formula	symmetry	system	functional	theoretical bandgap energy [eV]	lab value
Sr₃Ca₃CuNi₄O₁₅	P1, No. 1	-	hybrid DFT (HSE06)	2.04	-
Sr₃Nb₂O₈	R-3m, No. 166	-	DFT (r2SCAN)	4.95	-
ZnGa2GeAs4	I-4	-	r2SCAN+rVV10	0.54	-
TiNiAu	P4/nmm, No. 129	-	vdW-DF-cx	0.00	-
BaZn₃Al₂	C2, No. 5	-	DFT (r2SCAN)	0.00	-
orthorhombic BeSiN₂	-	start: r²SCAN	GW (G0W0 from r2SCAN)	7.41	-
CsLaNb2O7	Pmc21	-	DFT (r2SCAN)	2.69	-
Ca2Cu6Pt7AuO24	P-1	-	r2SCAN+U	0.48	-
V₄HgC₂	P-3m1, No. 164	-	DFT (r2SCAN)	0.00	-
Cu₂Al₂Te₃Se	C2, No. 5	-	HSE06 with spin-orbit coupling	1.88	-
Ra₂ZnTeO₆	Fm-3m, No. 225	-	HSEsol	2.55	-
CaGe	Cmcm, No. 63	-	DFT (r2SCAN)	0.00	-
Lu₁₅W₈MoO₄₈	P1, No. 1	-	HSEsol	1.93	-
In₇Al₈IrO₂₄	P-3m1, No. 164	-	r2SCANh	2.47	-
Pb2ThO4	I4/mmm	-	r2SCAN+U	2.18	-
In3AlP4	P-43m	-	DD-RSH-CAM with spin-orbit coupling	2.05	In3AlP4 (alloy, P63mc): band gap 2.05 eV (nanostructure, 300 K, cathodoluminescence)